DFT results

Task: estimate the r2SCAN result for Gd2IrO5 (space group P4/ncc).
Answer: cell volume per atom 12.9 A^3/atom

Task: estimate the r²SCAN+U result for FeCrO4 (space group I41md).
Answer: cell volume per atom 9.7 A^3/atom

Q: What does r²SCAN+U give for Ag3NiNbO5 (space group P21)?
A: The cell volume per atom is 13.6 A^3/atom.

Q: What does r²SCAN0 give for SiBPO6 (space group Fdd2)?
A: The cell volume per atom is 11.7 A^3/atom.

Task: estimate the r²SCAN+U result for NiPd2O5 (space group P-1).
Answer: cell volume per atom 10.4 A^3/atom

Task: estimate the r2SCAN result for Ag2CdGeO4 (space group P-1).
Answer: cell volume per atom 13.3 A^3/atom

Q: What does r2SCAN give for In3Ge2 (space group Cmcm)?
A: The cell volume per atom is 25.6 A^3/atom.

Task: estimate the HSE06+D3 result for Bi2IrSe5 (space group P21/m).
Answer: cell volume per atom 24.2 A^3/atom

Task: estimate the r²SCAN+rVV10 result for ThSi (space group Fm-3m).
Answer: cell volume per atom 27.5 A^3/atom
As measured, ThSi (Pnma) has a volume of 24.08 Å³/atom (diffraction).

Q: What does r²SCAN+rVV10 give for IrZn2Sb (space group Cmc21)?
A: The cell volume per atom is 16.9 A^3/atom.

Q: What does r2SCAN give for Ge3N4 (space group I-42m)?
A: The cell volume per atom is 11.9 A^3/atom.

Task: estimate the r2SCAN result for SrLaNiCoO6 (space group I-4).
Answer: cell volume per atom 11.1 A^3/atom

Q: What does r2SCAN give for MgFe2Ir4Al (space group P4mm)?
A: The cell volume per atom is 13.7 A^3/atom.

Q: What does r²SCAN+rVV10 give for NbWS5 (space group P-1)?
A: The cell volume per atom is 19.2 A^3/atom.

Task: estimate the r2SCAN result for Sr3O2 (space group P-3m1).
Answer: cell volume per atom 23.0 A^3/atom

Task: estimate the r²SCAN+U+rVV10 result for Ta2MoO7 (space group Pnna).
Answer: cell volume per atom 11.8 A^3/atom

Q: What does r²SCAN+rVV10 give for ZrRuF8 (space group Cmmm)?
A: The cell volume per atom is 12.6 A^3/atom.

Q: What does r2SCAN give for Co4Rh5Pt (space group Amm2)?
A: The cell volume per atom is 13.1 A^3/atom.

Q: What does r2SCAN give for LaMg3N3 (space group P2/c)?
A: The cell volume per atom is 13.9 A^3/atom.

Task: estimate the r2SCAN result for MoMnP (space group Pnma).
Answer: cell volume per atom 12.7 A^3/atom

Task: estimate the r2SCAN result for CaIn2O2 (space group P-3m1) (non-spin-polarized).
Answer: cell volume per atom 18.1 A^3/atom

Q: What does r2SCAN give for Lu3CuO5 (space group P-3c1)?
A: The cell volume per atom is 13.1 A^3/atom.

Task: estimate the HSEsol result for RbScCl3 (space group P63/mmc).
Answer: cell volume per atom 26.4 A^3/atom

Q: What does r2SCAN give for ThCr2Si2 (space group I4/mmm)?
A: The cell volume per atom is 18.0 A^3/atom.